Within r²SCAN with HSE06 band edges, nitrogen-site oxygen (O_N) in LiBa₂ReN₄ (P2₁/m) (Wyckoff 2e, fractional coordinates (0.37, 0.25, 0.03), defect formation energy minimized over allowed chemical potentials) (remark: further charges may be stable) is found to have an energy of defect formation with the Fermi level at the gap centre of -0.17 eV. FeAlTeO₆ (P3̄1c) was studied in r²SCAN + spin-orbit coupling, where its orbital magnetic moment of iron with spins along c equals 0.014 μ_B and its μ_orb of Fe (spins ∥ [1 1̄ 0]) equals 0.017 μ_B. Within r²SCAN+rVV10 with HSE06 band edges, Nb on Sn's site in 2H-SnS2 (P-3m1) (remark: further charges may be stable) is found to have a (-/0) CTL above the VBM of 1.70 eV and a (-/0) CTL below the CBM of 0.62 eV. Magnesium-site manganese (Mn_Mg) in ordered MgTe₀.₅Se₀.₅ (I4̄2d) (optimal growth conditions for forming the defect) was studied in r²SCAN+rVV10 with HSE06 band edges (remark: further charges may be stable), where its energy of defect formation with the Fermi level at the gap centre equals 0.17 eV. MnGa₂ (P4/mmm) was studied in r²SCAN + spin-orbit coupling, where its orbital magnetic moment of manganese with spins along c equals 0.010 μ_B and its orbital magnetic moment of manganese with spins along the a axis equals 0.014 μ_B. Within r2SCAN, La2ZrIrP2O2 (P-4m2) is found to have an EFG Vzz (Ir) of 15.6 ×10²¹ V/m², a ηQ(Ir) of 0.00, an Ir NQCC (absolute value) of 309 MHz and a highest ν_NQR(Ir) of 154 MHz. Within r²SCAN+rVV10, K₂Pd₃Se₄ (Fddd) is found to have a root-mean-square displacement of selenium along the c axis at 298 K of 0.120 Å. Within r2SCAN, a neutral Ca vacancy in monticellite (CaMgSiO4) (Pnma) (Ca-rich) (remark: ends as Mg on Ca's site beside a vacancy of Mg) is found to have an energy of formation of 11.02 eV. Within a dielectric-dependent hybrid + spin-orbit coupling, the junction between YLuO₃ and KNbO₃, coherently strained to (001)-oriented KNb₀.₇₅Sb₀.₂₅O₃ (remark: the hole barrier from the first layer into the second missed its lab check) is found to have a valence band step from KNbO₃ to YLuO₃ of 0.039 eV. chalcopyrite CuAlS₂ (I4̄2d) (geometry optimized with r2SCAN) was studied in G0W0@r²SCAN, where its computed lowest direct bandgap equals 3.32 eV. Measurements on CuAlS2 (I-42d) find a band gap of 3.49 eV (300 K, optical). Within r2SCAN, Zn2Si2SbAs3 (C2) is found to have a root-mean-square displacement of Zn along one axis at 0 K of 0.047 Å, a root-mean-square displacement of Si along one axis at 0 K of 0.049 Å, a root-mean-square displacement of Sb along one axis at 0 K of 0.037 Å and a root-mean-square displacement of As along one axis at 0 K of 0.041 Å. Within HSE06 + spin-orbit coupling, holes in LaHBr₂ (P6₃/mmc) is found to have a 900 K Seebeck coefficient when doped to 1e+18 carriers per cubic centimeter of 754 μV K⁻¹, a 900 K Seebeck coefficient when doped to 1e+19 carriers per cubic centimeter of 556 μV K⁻¹, a 900 K Seebeck coefficient when doped to 1e+20 carriers per cubic centimeter of 358 μV K⁻¹ and a 900 K Seebeck coefficient when doped to 1e+21 carriers per cubic centimeter of 168 μV K⁻¹.